Computed values

## Ba5Mg (P4/mmm, #123)
DFT (LDA) results
remark: doubtful: it includes the strain energy of another functional's geometry
enthalpy of formation: 0.05 eV atom⁻¹

## Al2BiSbO8 (Immm)
RPA@r²SCAN results
enthalpy of formation: -2.11 eV atom⁻¹

## Zr3PtRh2Zn3 (P-62m, #189)
DFT-PBEsol results
enthalpy of formation: -0.69 eV atom⁻¹

## Pt3PdSi2 (Cm, #8)
r²SCAN+rVV10 results
enthalpy of formation: -0.72 eV atom⁻¹

## KVBr6 (C2/m, #12)
vdW-DF-cx results
remark: doubtful: it includes the strain energy of another functional's geometry
enthalpy of formation: -1.15 eV atom⁻¹

## In2Al5N4As3 (Cm)
hybrid DFT (HSE06) results
enthalpy of formation: -0.55 eV atom⁻¹

## PdTa2S4Se2 (C2/m, #12)
DFT (LDA) results
remark: doubtful: it includes the strain energy of another functional's geometry
enthalpy of formation: -0.93 eV atom⁻¹

## ordered Pb2PI0.5Br0.5 (P2/m, #10)
LAK results
enthalpy of formation: -0.51 eV atom⁻¹

## Nb3AsP2 (Fdd2, #43)
GAM results
enthalpy of formation: -0.55 eV atom⁻¹

## ordered AlP0.5As0.5 (R-3m, #166)
revTPSS results
enthalpy of formation: -0.31 eV atom⁻¹

## BiInSb2Te6 (R3m)
DFT (LDA) results
enthalpy of formation: -0.18 eV atom⁻¹

## ordered Mg0.25Hg0.25Zn0.5Se (P3m1, #156)
DFT-PBEsol results
enthalpy of formation: -0.66 eV atom⁻¹

## ordered Zn2PtIn0.5Al0.5 (P-6m2, #187)
hybrid DFT (HSE06) results
enthalpy of formation: -0.50 eV atom⁻¹

## MgLaNi2Zn2 (P-3m1, #164)
hybrid DFT (HSE06) results
enthalpy of formation: -0.29 eV atom⁻¹

## BeZnSi2As4 (I-42m)
PET-OMAD-S (machine-learned potential) results
enthalpy of formation: -0.17 eV atom⁻¹

## Bi3SbSSeTe4 (Cm, #8)
DFT (LDA) results
remark: doubtful: it includes the strain energy of another functional's geometry
enthalpy of formation: -0.20 eV atom⁻¹

## TaPt2 (I4/mmm, #139)
PET-MAD-S 1.6 (machine-learned potential) results
enthalpy of formation: -0.78 eV atom⁻¹

## CsICl2 (P63/mmc)
DFT-PBEsol results
enthalpy of formation: -1.24 eV atom⁻¹
experiment: CsICl2 (R-3m): formation enthalpy -511 kJ/mol (powder, reaction calorimetry with aqueous silver nitrate)

## Sc2ZrAg3 (P4/mmm)
DFT-PBEsol results
enthalpy of formation: -0.20 eV atom⁻¹

## ordered Ga0.8Al0.2As (I-4, #82)
rev-vdW-DF2 results
remark: doubtful: it includes the strain energy of another functional's geometry
enthalpy of formation: -0.35 eV atom⁻¹

## Sr2AgMg (Amm2)
DFT-PBEsol results
enthalpy of formation: -0.14 eV atom⁻¹

## ScGa2 (P6/mmm, #191)
DFT (r2SCAN) results
enthalpy of formation: -0.63 eV atom⁻¹

## Mg4NiCu (I422, #97)
hybrid DFT (HSE06) results
enthalpy of formation: -0.13 eV atom⁻¹

## AlB2-type TiB2 (P6/mmm, #191)
PET-MAD-S 1.6 (machine-learned potential) results
enthalpy of formation: -1.12 eV atom⁻¹
experiment: formation enthalpy -294.1 kJ/mol (298 K, calorimetry)